With r2SCAN+rVV10, we obtain for B2 LaMg in Pm-3m a V/N of 31.1 Å³/atom. Experiment gives LaMg (Pm-3m) a volume of 31.17 Å³/atom (diffraction).

With r²SCAN, we obtain for A15 Nb3Ge in Pm-3n, No. 223 a cell parameter a of 5.147 Å. Experimentally, it has a = 5.15 Å (A15).

With rVV10, we obtain for rhombohedral Sn2Na3ClF6 in R-3c, No. 167 a V/N of 17.1 Å³/atom.

Calculations on β-SrCN2 with PBE yield a cell parameter a of 4.004 Å and a c of 15.149 Å. Experiment gives it a = 3.973, c = 15.028 Å (293 K, diffraction).

Calculations on rhombohedral TaAgO3 in R3c, No. 161 with HSEsol yield a calculated band gap of 3.32 eV.

Calculations on CdCl2-type NiCl2 in R-3m (on the r2SCAN+U+rVV10 structure) with r2SCAN+U+rVV10 with independent particles and HSE06's gap yield an optical dielectric constant of 3.70.

With DD-RSH-CAM, we obtain for orthorhombic Ho2Ba3P4S16 in Pbcn, No. 60 (r2SCAN-optimized structure) (remark: 4f levels left out) a calculated band gap of 4.13 eV.

Calculations on Ni2HfGa in Fm-3m with vdW-DF-cx yield a net magnetic moment μ of 0.00 μ_B/atom.

Calculations on tetragonal CeC2 in I4/mmm with HSE06+D3 yield a formation energy of -0.25 eV atom⁻¹. When it is measured, the formation enthalpy is -97.1 kJ/mol (tetragonal, 298 K).

With r2SCAN0, we obtain for delta-CsPbI3 in Pnma a V/N of 46.2 Å³/atom. In the lab, CsPbI3 (Pnma) shows a volume of 44.39 Å³/atom (293 K, diffraction).

Calculations on hexagonal LiIO3 in P63, No. 173 with HSEsol yield a calculated smallest direct band-gap energy E_g,dir of 5.28 eV.

With G0W0 from r2SCAN, we obtain for orthorhombic SnSe in Pnma, No. 62 (using the r2SCAN-rVV10 relaxed structure) a calculated smallest direct band-gap energy E_g,dir of 1.55 eV. Experimentally, it has a smallest direct gap of 1.05 eV (orthorhombic layered Pmcn, 300 K, polarised white-light reflection/transmission).

Calculations on corundum-type Nb2Mg4O9 with r2SCANh yield an optical dielectric constant of 3.66.

With HSE06, we obtain for cubic Cr2MgO4 in Fd-3m, No. 227 a calculated band gap of 4.76 eV. In the lab, Cr2MgO4 (Fd-3m) shows an optical gap of 1.95 eV (nanostructure, diffuse reflectance).

With HSEsol, we obtain for CaV2O6 in C2/m a calculated smallest direct band-gap energy E_g,dir of 4.70 eV.

Calculations on rock-salt BaO in Fm-3m with PBE yield a formation energy of -2.52 eV atom⁻¹. As measured, BaO (Fm-3m) has a formation enthalpy of -556.6 kJ/mol (rock-salt, 298 K).

With PBE+D3, we obtain for hübnerite (WMnO4) (remark: D3 may have made this false) a G_iso of 56.2 GPa, a Young's modulus (isotropic average) of 147 GPa, an isotropic transverse contraction ratio of 0.309, a single-crystal elastic constant C11 of 188 GPa, a single-crystal elastic constant C12 of 84.6 GPa and a single-crystal elastic constant C13 of 99.1 GPa.

With vdW-DF2, we obtain for defect stannite In2HgTe4 a calculated smallest direct band-gap energy E_g,dir of 0.07 eV. In experiments on it, the band gap is 0.9 eV (defect stannite, single crystal, 300 K, direct, E perpendicular to c, electroreflectance).

Calculations on CeB4 in P4/mbm with BEEF-vdW yield a V/N of 10.6 Å³/atom. As measured, CeB4 (P4/mbm) has a volume of 10.64 Å³/atom (diffraction).

With r2SCAN0, we obtain for rhombohedral YCsTe3O8 in R-3, No. 148 a formation energy of -1.78 eV atom⁻¹.

With HSE06, we obtain for cubic Rh in Fm-3m, No. 225 a V/N of 13.5 Å³/atom. Measurements on it find a volume of 13.75 Å³/atom (diffraction).

Calculations on AlSb in F-43m with PBE0 yield an incompressibility of 57 GPa. Measurements on it find a bulk modulus of 58.2 GPa (zincblende).

With LC-ωPBE, we obtain for tetragonal Sn3NaK3Se8 in P4/nbm, No. 125 (using the r2SCAN-rVV10 relaxed structure) a calculated band gap of 7.11 eV. As measured, Sn3NaK3Se8 (tetragonal) has a band gap of 2.2 eV.

With vdW-DF2, we obtain for orthorhombic ZnGdCsTe3 in Cmcm, No. 63 a cell parameter a of 4.622 Å, a b-axis lattice constant of 17.194 Å and a c of 12.179 Å. Experimentally, ZnGdCsTe3 (Cmcm) has a = 4.416, b = 16.715, c = 11.699 Å (153 K, diffraction, on the paper's own axes).

Calculations on orthorhombic Ga2Na2GeS6 in Fdd2, No. 43 with LAK yield a cell parameter a of 12.673 Å, a b-axis lattice constant of 22.966 Å and a c of 7.271 Å. Experimentally, it has a = 12.405, b = 22.73, c = 7.274 Å (293 K, diffraction, on the paper's own axes).

With G0W0 from HSE06, we obtain for 2H-MoSe2 (using the r2SCAN-rVV10 relaxed structure) a calculated smallest direct band-gap energy E_g,dir of 1.86 eV. When MoSe2 (P63/mmc) is measured, the smallest direct gap is 1.69 eV (2H, single crystal, 77 K, A exciton series limit, E perpendicular to c, exciton absorption series).

With revPBE, we obtain for 1T-VSe2 (remark: without LO-TO splitting) a highest phonon wavenumber at q = 0 (without LO–TO splitting) of 327 cm-1.

With an optimally tuned hybrid with spin-orbit coupling, we obtain for monoclinic Ga3CuK2Se6 in C2/c, No. 15 (using the r2SCAN-rVV10 relaxed structure) a calculated band gap of 3.08 eV.

With optB88-vdW, we obtain for hexagonal Mo5Ge3 in P63/mcm, No. 193 a net magnetic moment μ of 0.00 μ_B/atom.

With LAK, we obtain for tetragonal La5Si3 in I4/mcm, No. 140 a La spin magnetic moment m_s of 0.39 Bohr magnetons.

Calculations on orthorhombic GaLiS2 with PBEsol yield a V/N of 19.8 Å³/atom. In experiments on it, the volume is 20.01 Å³/atom (diffraction).

Calculations on Th3P4-type Nd3Te4 with r2SCAN0 (remark: 4f moments left out) yield a net magnetic moment μ of 0.05 μ_B/atom.